## RbAlAsH [R3m]
PET-MAD-S 1.6+D3(BJ) (machine-learned potential) results
energy of formation: -0.6 eV/atom

## AlAg [P-6m2], 3 + 3 superlattice
EAM (force field) results
shear modulus (Hill average): 26.81 GPa
Young's modulus (Hill average): 73.36 GPa
Poisson's ratio (Hill average): 0.368
longitudinal speed of sound in a polycrystal: 4.421 km/s
transverse speed of sound in a polycrystal: 2.019 km/s
elastic Debye temperature: 263.4 K

## AuAg [Pmma], superlattice with a 1 + 1 repeat
GGA-PBEsol results
theoretical band gap: 0.0 eV

## GeSSe [C2/m]
rev-vdW-DF2 results
hole mass (harmonic mean over directions): 1.362 m_e

## Ti2ZrHfGe8 [Pmm2], superlattice with a 1 + 1 repeat
r²SCAN results
volume: 17 Å³/atom

## GaAuCuLaGe [Imm2], superlattice with a 1 + 1 repeat
HSE results
density of states within about 0.4 eV of the Fermi level: 0.297 states/eV per atom

## tetragonal BaO2
HSE results
theoretical band gap: 3.8 eV

## PdAg2Sr [Cmcm]
vdW-DF2 results
theoretical band gap: 0.0 eV

## CdKTlO2 [I4mm]
GGA-PBEsol results
mean electron mass: 0.99 m_e

## Hf3Zr3Ge2N [P31m], 1 + 1 superlattice
PET-MAD-S 1.6 (machine-learned potential) results
bulk modulus: 106 GPa

## Zr2TeSe [P21/c], superlattice with a 2 + 2 repeat
r²SCAN results
energy of formation: -1.2 eV/atom

## hexagonal La2O3
r²SCAN results
volume: 16 Å³/atom
measured: La2O3 (Ia-3): volume = 18.62 Å³/atom (diffraction)